Computed values

BaBiNO5 [Cm, monoclinic] was studied in r²SCAN (remark: signs depend on the cell's orientation), where its frequency-doubling coefficient d32 equals -2.80 pm/V, its frequency-doubling coefficient d11 equals -2.77 pm/V, its frequency-doubling coefficient d12 equals -2.43 pm/V, its frequency-doubling coefficient d13 equals 0.65 pm/V, its frequency-doubling coefficient d33 equals -0.64 pm/V and its frequency-doubling coefficient d31 equals -0.38 pm/V.
Within r2SCAN+rVV10 and r2SCAN, spinel Se4Y2Zn is found to have an averaged LO-phonon energy E_LO of 28 meV.
BaFe3O12P3 [Imma, orthorhombic] was studied in r2SCAN+U, where its average on-site force constant of Ba equals 111 N/m, its average on-site force constant of Fe equals 187 N/m, its average on-site force constant of P equals 977 N/m and its average on-site force constant of O equals 327 N/m.
Within r²SCAN, O8W2Zr [Pmn2_1, orthorhombic] is found to have an atomic volume of 18.1 Å³/atom. When O8W2Zr (P213) is measured, the volume is 17.44 Å³/atom (diffraction).
Positive charge carriers (holes) in MgO6SnTe [P321, trigonal] was studied in r2SCAN + SOC (remark: The holes are so heavy that they may hop rather than move in bands, which the calculation assumes), where its Seebeck coefficient S at T = 900 K and doping concentration 1e+18 cm⁻³ equals 875 μV/K, its Seebeck coefficient S at T = 900 K and doping concentration 1e+19 cm⁻³ equals 677 μV/K, its Seebeck coefficient S at T = 900 K and doping concentration 1e+20 cm⁻³ equals 478 μV/K and its Seebeck coefficient S at T = 900 K and doping concentration 1e+21 cm⁻³ equals 279 μV/K.
Within r²SCAN, AsPSiZn [Cc, monoclinic] (T = 300 K) is found to have an intragrain lattice thermal conductivity along a for a grain size of 100 nm of 7.1 W m-1 K-1, a grain-interior phonon thermal conductivity parallel to b at 100 nm grain size of 6.4 W m-1 K-1 and a lattice thermal conductivity κ_L of an individual 100 nm crystallite along the c axis of 6.9 W m-1 K-1.
Within r2SCAN+rVV10, GeKNdS4 [P2_1, monoclinic] is found to have a first moment of the normalized potassium partial phonon density of states of 98 cm⁻¹, a first moment of the normalized neodymium partial phonon density of states of 106 cm⁻¹, a first moment of the normalized germanium partial phonon density of states of 216 cm⁻¹ and a first moment of the normalized sulfur partial phonon density of states of 233 cm⁻¹.
Holes in AgGaTeSe [Cc] was studied in r2SCAN + SOC (remark: The undoped crystal's own electrons and holes change the coefficient by 10 μV/K or more up to 10¹⁸ per cm³ at 900 K, and the second set's often at heavier doping and lower temperature too. Those values hang on the gap, and on giving electrons and holes the same relaxation time. r2SCAN usually makes a gap too narrow. HSE06 gives these bands a gap of 1.20 eV), where its (S²σ/τ)_max at T = 300 K equals 7.3 ×10¹⁰ W/(m K² s), its (S²σ/τ)_max at T = 600 K equals 22 ×10¹⁰ W/(m K² s) and its (S²σ/τ)_max at T = 900 K equals 35 ×10¹⁰ W/(m K² s).